DFT results

crystal  space group  case  method  remark  result  expt.
AgNi₂Ta  P4/mmm  -  vdW-DF2  -  density of states within about 0.2 eV of the Fermi level 0.955 states/eV per atom; mean Fermi velocity 2.478 10⁵ m/s  -
C₄HfMoSi₂  P3m1  -  SevenNet-l3i5 (machine-learned potential)  -  volume 12.7 Å³ per atom  -
2H-SiC  P63mc  -  PET-OMAD-S (machine-learned potential)  without LO-TO splitting  top optical phonon 841 cm⁻¹  SiC (3-layer polytype, F-43m): highest zone-centre phonon = 795 cm⁻¹ (Raman)
Pb₂Pt  Fm-3m  -  MACE-MPA-0 (machine-learned potential)  -  bulk modulus 58 GPa  -
CaIrSn  P4/nmm  under biaxial strain of -1.5% in the (001) plane  DFT-r2SCAN  -  density of states within about 0.2 eV of the Fermi level 0.483 states/eV per atom; energy relative to the unstrained cell 5.824 meV/atom; mean in-plane stress, positive in tension -2.712 GPa  -
TaF4  I4/mmm  -  HSE06+D3(BJ)  -  volume 13.4 Å³ per atom  -
AlN₄Y₃  R3m  with the lattice vectors of In₃AlN₄  DFT-r2SCAN  -  mean distance to the nearest neighbour 2.039 Å; mean distance from the Y site to its 4 nearest neighbours 2.148 Å  -
CaCd₃O₄  Pm-3m  -  DFT-PBEsol  -  lowest optical phonon at the zone centre (negative if imaginary) 96.83 cm⁻¹  -